DFT results

Crystal  Symmetry  System  Method  Remark  Result  experimental value
Ru2YbSi2  I4/mmm, no. 139  (100) face, 6.2 Å thick film  HSEsol  doubtful  N(E) within ~0.2 eV of E_F 0.400 states/eV per atom  -
PdMnO4  C2/m, no. 12  two-dimensional crystal, 1 layer thick  r2SCAN+rVV10  not the ground state; doubtful  CBM effective mass 1.52 m0  -
NiCoSi2  P2_1, no. 4  (100) face, 13.2 Å thick film  r2SCAN+rVV10  doubtful: it includes the strain energy of another functional's geometry  surface energy σ 2.26 J m⁻²  -
AlGaPtSc  Cmc2_1, no. 36  -  MACE-MPA-0 (machine-learned potential)  without LO-TO splitting  maximum zone-center phonon frequency (no LO-TO splitting) 304 1/cm  -
Ga2Co4CaSrB2  C2, no. 5  -  MACE-MPA-0 (machine-learned potential)  -  volume 15.3 A^3/atom  -
CdZn3Ge4N8  P1, no. 1  -  r2SCAN  -  direction-averaged hole mass m_h (harmonic mean) 0.520 m0; ΔE_mix vs. Pna21 ZnGeN2 and Pna21 CdGeN2 17.19 meV per atom  -
Ag3SiTe4  I-42m, no. 121  (100) face, 12.3 Å thick film  r2SCAN  doubtful: the cells may differ in a second way, such as a distortion that only some of them made, so their differences needn't come from the stated change  surface energy σ 0.31 J m⁻²  -
AuBa2  I4/mcm, no. 140  (100) face, 7.8 Å thick film  HSE06  doubtful: it includes the strain energy of another functional's geometry  surface energy σ 0.17 J m⁻²  -
Ti6ZrN7  R-3m, no. 166  -  r2SCAN  -  N(E) within ~0.4 eV of E_F 0.394 states/eV per atom  -
AgMgSr  Pnma, no. 62  -  LDA  -  N(E) within ~0.4 eV of E_F 0.577 states/eV per atom  -
CrTi4CN4  R3m, no. 160  -  r2SCAN+rVV10  -  N(E) within ~0.4 eV of E_F 0.321 states/eV per atom; spin polarisation near the Fermi level -2.58 %; maximum local spin moment 2.449 μB  -
W2MoN3  P-6m2  B substituting for N (next to 6 W), 1 in 12  MS2  doubtful: it includes the strain energy of another functional's geometry  substitutional energy -1.38 eV  -
cobalt metal (Co)  Fm-3m, no. 225  -  PBEsol  -  volume 10.4 A^3/atom  volume = 11.13 Å³/atom (291 K, diffraction)
AlAg2  P4/nmm, no. 129  (100) face, 5.7 Å thick film  MS-PBEl  doubtful: it includes the strain energy of another functional's geometry  surface energy σ 0.82 J m⁻²  -
Al5In2Sb7  Imm2, no. 44  -  r2SCAN  -  cell length a 4.442 Å; lattice constant b 31.09 Å; lattice parameter c 6.277 Å  -
wurtzite magnesium telluride  P6_3mc, no. 186  Ir_Mg, 4.17% Ir substitution  HSE06  -  cell length a 4.564 Å; lattice parameter c 7.437 Å; average distance from the impurity site to the 4 nearest atoms 2.668 Å; volume change per atom -0.704 %  -
BiMgO3  R3, no. 146  Be_Mg (site 1 of 2), 1-in-8 replacement  HISS  -  theoretical maximum gap around the Fermi energy 2.416 eV; theoretical energy gap between occupied and unoccupied states 2.416 eV  -
L12 Cu3Pt  -  -  SCAN+rVV10  -  N(E) within ~0.4 eV of E_F 0.488 states/eV per atom  -
CdHg6SeTe2S4  Cm  -  PET-OMat-S+D3(BJ) (machine-learned potential)  -  VRH shear modulus G 11.87 GPa; Young's modulus E in the Hill approximation 32.79 GPa; highest phonon frequency at q = 0 for the cell used in the calculation 272.8 1/cm; ΔE_mix vs. Imm2 CdHg6SeTe6 and Imm2 CdHg6SeS6 5.674 meV per atom; Poisson's ratio (Voigt–Reuss–Hill average) 0.381; polycrystalline P-wave velocity 2.901 km s⁻¹  -
CaRuBN  P4/nmm  P substituting for N, 1 in 8  HSE06  -  substitutional energy -1.65 eV  -
delafossite ScCuO2  R-3m  Al substituting for Cu, 1 in 7  PBEsol  -  substitutional energy -0.82 eV  -
SrAu2Cu  R-3m  Ag substituting for Cu, 1 in 8  r2SCAN  -  substitutional energy -0.01 eV  -
Hf4BN3  Pm-3m, no. 221  V_N⁰, 32 atoms/cell  HSE06  -  N(E) within ~0.4 eV of E_F 0.223 states/eV per atom  -
In3P2As  C2, no. 5  V_P⁰ (site 2 of 3), 36 atoms/cell  PBEsol  doubtful: it relaxed to a cell whose proportions differ from the given one's by over 8%  theoretical energy gap between occupied and unoccupied states 0.000 eV  -
6H-zinc(II) sulfide  P6_3mc, no. 186  Si_S (site 1 of 3), 1-in-24 replacement  r2SCAN  -  substitutional energy 4.83 eV  -
ZnMg3Ca2  P6_3/mmc, no. 194  (10-10) face, 15.9 Å thick film  r2SCAN  -  N(E) within ~0.2 eV of E_F 0.631 states/eV per atom  -
Co3Ru3WTi  P-4m2, no. 115  Ru_Ti⁰, relative to the pure elements, supercell of 32 atoms  PBEsol  -  formation enthalpy 1.67 eV  -
GdVO4  I41/amd  (100) surface, 10.8 Å film  PET-OMat-S (machine-learned potential)  -  surface energy σ 0.48 J m⁻²  -
SrLi4As2  R-3m, no. 166  (11-20) face, 4.4 Å thick film  PBEsol  -  surface energy σ 0.69 J m⁻²  -
ScPd2In2  P-3m1  (0001) surface, 10.9 Å film  WC  -  N(E) within ~0.2 eV of E_F 0.379 states/eV per atom  -
C15 ScAl2  Fd-3m  neutral Sc vacancy, 24-atom cell  r2SCAN  -  N(E) within ~0.4 eV of E_F 0.459 states/eV per atom  -
Ag2Pd7Ca3  C2/m, no. 12  V_Ca⁰ (16-fold site), 36 atoms/cell  r2SCAN  -  N(E) within ~0.4 eV of E_F 0.449 states/eV per atom  -